Simulation summary

Calculations on KTcN$_{2}$ (space group P4$_{1}$2$_{1}$2, #92) with r2SCAN+rVV10 yield an atomic volume of 17.4 Å^3/atom.
Calculations on RbBeSb (space group P63/mmc) with r2SCAN+rVV10 yield a volumetric mass density of 4.08 g/cc, a formation energy ΔE$_{cp}$ relative to the most competing phases of 46 meV atom⁻¹ and a cohesion energy of 2.84 eV/atom.
With r2SCAN meta-GGA, we obtain for ZnBe$_{4}$Se$_{5}$ (space group I-4, #82) an E$_{f}$ of -0.91 eV/atom.
With PBEsol against the same mixture, we obtain for Tl$_{2}$Hg$_{3}$Se$_{4}$ (space group C2/c, #15) (compare: mixture) an E(compound) − E(competing-phase mixture) in PBEsol of -17 meV atom⁻¹.
With r2SCAN meta-GGA, we obtain for EuAlSiN$_{3}$ (space group P2$_{1}$, #4) an E$_{f}$ of -1.46 eV/atom.
With r2SCAN+U, we obtain for MnGeO$_{2}$ (space group C2/c, #15) a computed smallest valence-to-conduction band separation at the same k-point of 2.13 eV.
Calculations on CaBeCdP$_{2}$ (space group P2$_{1}$/m, #11) with DFT (PBE) yield a computed band gap of 0.77 eV.
Calculations on SeO$_{2}$ (space group P1, #1) with r2SCAN+rVV10 yield a magnetic moment per atom of 0.00 μB per atom.
With r2SCAN+rVV10, we obtain for Tl$_{2}$MgNiCl$_{6}$ (space group P-3m1, #164) a maximum atomic magnetic moment μ$_{max}$ of 1.58 μ_B, a volume magnetization μ$_{0M}$ of 0.00 T and an energy gain of the FM state over the most stable alternative spin configuration of -4 meV per magnetic atom.
With HSE06 hybrid DFT, we obtain for CsAu3Tl2As2 (space group R-3m) a computed smallest valence-to-conduction band separation at the same k-point of 1.07 eV.
With r2SCAN+D4, we obtain for C$_{5}$H$_{2}$N$_{2}$Cl$_{6}$ (space group C2, #5) an atomic volume of 17.2 Å^3/atom.
Calculations on Pt3In7 (space group Im-3m) with DFT (PBE) yield an atomic volume of 22.2 Å^3/atom. In experiments on Pt3In7 (Im-3m), the volume is 20.95 Å³/atom (293 K, diffraction).
Calculations on LiV$_{2}$F$_{6}$ (space group P4$_{2}$/mnm, #136) with r2SCAN meta-GGA yield a volumetric mass density of 3.69 g/cc, a cohesion energy of 5.03 eV/atom and a DOS(E$_{F}$) of 0.307 per eV per atom.
Calculations on V$_{2}$O$_{3}$F (space group Amm2, #38) (transition: Curie) with r2SCAN+U fit to orders, Monte Carlo yield a Curie temperature from energy mapping of 218 K.
Calculations on RbIBr$_{2}$ (space group Pnma, #62) with HSE06 hybrid DFT yield a computed smallest valence-to-conduction band separation at the same k-point of 3.05 eV.
With HSE06 hybrid DFT, we obtain for CaPdO2 (space group C2/m) a computed smallest valence-to-conduction band separation at the same k-point of 3.56 eV.
Calculations on RbSnCl$_{3}$ (space group P2$_{1}$/c, #14) with r2SCAN+rVV10 yield an atomic volume of 30.6 Å^3/atom.
With r2SCAN+U+rVV10, we obtain for BaMnO$_{2}$ (space group Pna2$_{1}$, #33) a magnetic moment per atom of 0.00 μB per atom.
With DFT (PBE), we obtain for GdAu$_{4}$In (space group F-43m, #216) an atomic volume of 21.0 Å^3/atom.
With HSE06 hybrid DFT, we obtain for LiBi3O4I2 (space group Amm2) a computed smallest valence-to-conduction band separation at the same k-point of 3.26 eV.
With r2SCAN meta-GGA, we obtain for LuNi$_{2}$H$_{6}$ (space group P6/mmm, #191) an atomic volume of 7.2 Å^3/atom.
Calculations on YAl (space group Pm-3m, #221) with r2SCAN meta-GGA yield an atomic volume of 23.4 Å^3/atom.
Calculations on Li$_{2}$BaF$_{4}$ (space group P2, #3) (start: r²SCAN) with GW (G₀W₀@r2SCAN) yield a computed band gap of 11.10 eV.
With r2SCAN meta-GGA, we obtain for W$_{2}$Ni$_{3}$As (space group P6$_{3}$/mmc, #194) a magnetic moment per atom of 0.21 μB per atom.